Calculated properties

| Crystal | Space group | Case | measured | Method | Remark | Conduction band minimum below the vacuum level [eV] |
|---|---|---|---|---|---|---|
| α-PbO2-type GeO2(001) surface | - | 9.7-Å-thick slab | - | r²SCAN+D3(BJ) | - | 5.16 |
| Li2N2Zr(10-11) surface | P-3m1 | 5.0-Å-thick slab | - | GGA-PBEsol | - | 1.21 |
| β-Cl2Mg | P-3m1 | 2D slab, 4 layers thick | - | PBE+D3 | - | 2.37 |
| InP(110) surface | - | 16.9-Å-thick slab | electron affinity 4.4 eV ((110) face, derived from the photoelectric threshold) | r²SCAN | - | 4.06 |
| S3TeW2 | Pmn21 | 2D slab, 1-layer | - | LDA | doubtful | 4.43 |
| chalcopyrite AgGaSe2 | I-42d | (110) surface, 8.4 Å film | - | GGA-PBEsol | - | 4.27 |
| MgZn3O4 | Cm | (010) surface, 6.5 Å film | - | PBE0@PBE | - | 3.46 |
| Cd2STe2Zn(11-20) surface | P3m1 | 8.6-Å-thick slab | - | LDA | - | 4.22 |
| GaInP2(100) surface | Pmn21 | 8.0-Å-thick slab | - | GGA-PBEsol | - | 4.04 |
| C4Si3Ta(11-20) surface | P3m1 | 6.3-Å-thick slab | - | r²SCAN | - | 4.08 |
| CdZnSe2 | P3m1 | (11-20) surface, 8.2 Å film | - | r²SCAN+D3(BJ)-ATM | - | 3.88 |
| BaF2I2Sr(010) surface | P21/m | 9.1-Å-thick slab | - | GGA-PBEsol | - | 1.76 |
| O2Si | - | (0001) thin film, thickness ~9 Å, Se replacing the outermost O atoms | - | revTPSS | - | 3.93 |
| ScBiSb2Te6 | - | sheet | - | r²SCAN+rVV10 | doubtful | 4.61 |
| cubic InN(110) surface | - | 14.3-Å-thick slab | InN (P63mc): electron affinity 5.8 eV (approximate) | HSE06 | - | 4.93 |
| PtSSe3Sn | - | 2D slab | - | HSE03 | doubtful | 4.69 |